Calculated properties

At the DFT-r2SCAN level, Li4Pd5O12 in C2/c shows a cell volume per atom of 11 Å³ per atom.
At the DFT-r2SCAN level, TlMgVO4 in R3 shows a cell volume per atom of 18 Å³ per atom.
At the r2SCAN+U level, CsV2P5O16 in Pc shows a cell volume per atom of 14 Å³ per atom.
According to DFT-r2SCAN, Fe8ZnC in C2/m has a cell volume per atom of 11 Å³ per atom.
At the r2SCAN+rVV10 level, Ca2AgBi in P21/m shows a cell volume per atom of 29 Å³ per atom.
At the r2SCAN+rVV10 level, SnIF in Pnma shows a cell volume per atom of 27 Å³ per atom.
According to PBE0, chrysoberyl (BeAl2O4) has a cell volume per atom of 8 Å³ per atom. In the lab, it shows a volume of 8.12 Å³/atom (298 K, diffraction).
At the r2SCAN+U level, CaYTi2O6 in P21 shows a cell volume per atom of 11 Å³ per atom.